Computed values

[RS-DDH] MgSc2GeN4 [I-42m], on the lattice of MgSc2SiN4: calculated electronic band gap = 4.37 eV
[vdW-DF3-opt2] intermetallic VMo3 [P4/mmm, no. 123]: calculated electronic band gap = 0.00 eV
[DFT-r2SCAN] CdGeAs2 [I-42d], on the lattice of ZnGeAs2: calculated electronic band gap = 0.87 eV [lab value: unstrained CdGeAs2 (I-42d): band gap = 0.53 eV (0 K)]
[PBEsol+D3(BJ)] barium silver aluminum sulfide (BaAg2AlS4) [I222, no. 23]: calculated electronic band gap = 0.00 eV
[DFT-HSE06] NaCl-type CdS: calculated electronic band gap = 1.23 eV [lab value: CdS (P63mc): band gap = 2.42 eV]
[DD-r2SCANH] BeCd2S2Se [Imm2, no. 44]: calculated electronic band gap = 2.79 eV
[AM05] Sc3ZrN4 [Cmmm], on the lattice of Sc3TiN4: calculated electronic band gap = 0.00 eV
[AM05] Pb2Zn2S3Se [P3m1]: calculated electronic band gap = 0.94 eV
[DFT-PBEsol] AgCuGa2SeSTe2 [P1, no. 1]: calculated electronic band gap = 0.22 eV
[AM05] intermetallic Mn3Rh [Pm-3m, no. 221], under biaxial strain of +2.25% in the (001) plane: calculated electronic band gap = 0.00 eV
[DFT-PBEsol] hafnium zirconium carbide (Hf2Zr2C) [P4/mmm, no. 123]: calculated electronic band gap = 0.00 eV
[DFT-HSE06] Sn2CAs4 [Aea2, no. 41] (remark: doubtful): calculated electronic band gap = 0.35 eV
[MS0] BaPdSiGe2 [I4mm, no. 107], ε_biax = +3% in the (100) plane, all other strains zero: calculated electronic band gap = 0.00 eV
[DFT-PBEsol] SrCaAg2Cu2Si4 [C222]: calculated electronic band gap = 0.00 eV
[HSE06+D3(BJ)] Hf2TeSe3 [Cm, no. 8]: calculated electronic band gap = 0.49 eV
[PBE0] AlB2N3 [P3m1], -1% biaxial strain in the (11-20) plane: calculated electronic band gap = 5.11 eV
[mBJ] francium rubidium tantalum oxide (FrRb2TaO4) [I-42m, no. 121], with the lattice vectors of FrK2TaO4: calculated electronic band gap = 5.95 eV
[HSE12] intermetallic La6InAgZn4 [I4/mmm, no. 139], -1.2% uniaxial deformation along [001]: calculated electronic band gap = 0.00 eV
[SG4] intermetallic Y6Zn2Al3In [I4mm, no. 107]: calculated electronic band gap = 0.00 eV
[DD-PBE0] Bi5SbWO12 [P1], +3% biaxial strain in the (010) plane: calculated electronic band gap = 3.58 eV
[DFT-HSE06] CdTlPSe [R3m], on the lattice of CdInPSe: calculated electronic band gap = 0.41 eV
[DFT-r2SCAN] In2Si2S3O3 [P1, no. 1]: calculated electronic band gap = 2.01 eV
[M06-2X] beryllium mercury sulfide (BeHgS2) [Cm, no. 8], under biaxial strain of +0.75% in the (001) plane: calculated electronic band gap = 4.60 eV
[HSEsol] intermetallic MnFeNi10 [C2/m, no. 12]: calculated electronic band gap = 0.00 eV